Calculated properties

PdNiSi2 in P21, -0.75% uniaxial strain along [001] | GGA-PBEsol (remark: doubtful) | mean transverse strain: 0.267 %
BiLiO6Te in #74 | r²SCAN | formation energy: -1.09 eV per atom
rock-salt tantalum nitride | GGA-PBE (remark: doubtful) | density of states within about 0.2 eV of the Fermi level: 0.368 states/eV per atom
C14GeSn in #115, under biaxial strain of +1% in the (001) plane, other dimensions fixed | LDA | energy relative to the unstrained cell: 3.655 meV/atom | mean in-plane stress, positive in tension: 7.865 GPa
Cd2Cl6Zn in #164 | LDA | volume: 21.9 Å³ per atom
PdNiZn2 in P4/mmm, +0.8% uniaxial strain along [110] | PET-OMat-S (machine-learned potential) | energy relative to the unstrained cell: 0.194 meV/atom | uniaxial stress, positive in tension: 0.651 GPa
Ba2O9SrTi3 in #65, -1.6% uniaxial strain parallel to [100] | r²SCAN | volume: 12.4 Å³ per atom
PtS4Ti in #10 | rev-vdW-DF2 (remark: doubtful: the gap is so narrow that the bands may be inverted) | hole mass (harmonic mean over directions): 0.405 m_e
Bi4Se3 in R-3m | PET-OMAD-S (machine-learned potential) | shear modulus (Hill average): 16.77 GPa | Young's modulus (Hill average): 44.20 GPa | elastic constant C11: 66.20 GPa | elastic constant C12: 29.45 GPa | elastic constant C13: 32.46 GPa | elastic constant C33: 47.32 GPa
M'-yttrium tantalate in #13, relaxed from P2/c | GGA-PBE (remark: doubtful: it includes the strain energy of another functional's geometry) | formation energy: -3.34 eV per atom [experiment: formation enthalpy = -2067 kJ/mol, or -3.571 eV/atom (M' monoclinic, powder, 298 K, oxide melt solution calorimetry with literature oxide enthalpies)]
GaHSnSr in #156, at the lattice parameters of SrGaGeH | HSE06@PBE | calculated smallest direct gap: 1.848 eV
ScGaAl2N4 in Cm, at 2.5 GPa | GGA-PBEsol | volume: 11.6 Å³ per atom